Simulation summary

- alpha-cristobalite SiO2 (P41212), (001) surface, 8.8 Å film: HSE06@PBE computed minimum vertical band gap 5.570 eV; vs observed: bulk SiO2 (P42/mnm): optical gap = 8.75 eV (single crystal, 290 K, optical absorption threshold)
- KMgSb(100) slab (P4/nmm, #129), 14.5 Å thick film: DFT (PBE) computed minimum vertical band gap 1.001 eV
- Li2TaNbO6(11-20) slab (R-3, #148), 10.3 Å thick film: PBE0@PBE computed minimum vertical band gap 5.751 eV
- wurtzite ZnO(10-10) slab (P63mc, #186), 5.6 Å thick film: HSE06@PBE computed minimum vertical band gap 2.992 eV; vs observed: bulk ZnO (P63mc): band gap = 3.4 eV
- Ga2AlAs3(010) slab (Imm2, #44), 12.2 Å thick film: vdW-DF-C09 computed minimum vertical band gap 1.288 eV
- GeSnO4(010) slab (Cmmm, #65), 6.6 Å thick film: HSE06@PBE computed minimum vertical band gap 2.735 eV
- HfSnO4 (P-421m, #113): r2SCAN meta-GGA computed minimum vertical band gap 2.943 eV
- AgBiS2(11-20) slab (R-3m, #166), 8.0 Å thick film: HSE06@PBE computed minimum vertical band gap 1.509 eV
- hexagonal GaTe: PBE+D3(BJ) (remark: doubtful: the gap is so narrow that the bands may be crossed or inverted) computed minimum vertical band gap 0.566 eV; vs observed: GaTe (P63/mmc): smallest direct gap = 1.45 eV (film, optical transmission)
- GaAlNAs (P3m1), (11-20) surface, 7.2 Å film: r2SCAN meta-GGA computed minimum vertical band gap 0.752 eV
- SnGeSe4 (P2/m, #10), atomically thin sheet, 4-layer stack: DFT (PBE) (remark: doubtful: the gap is so narrow that the bands may be crossed or inverted) computed minimum vertical band gap 0.244 eV
- InGaAlP3 (Cm), (010) surface, 8.0 Å film: DFT (PBE) computed minimum vertical band gap 1.607 eV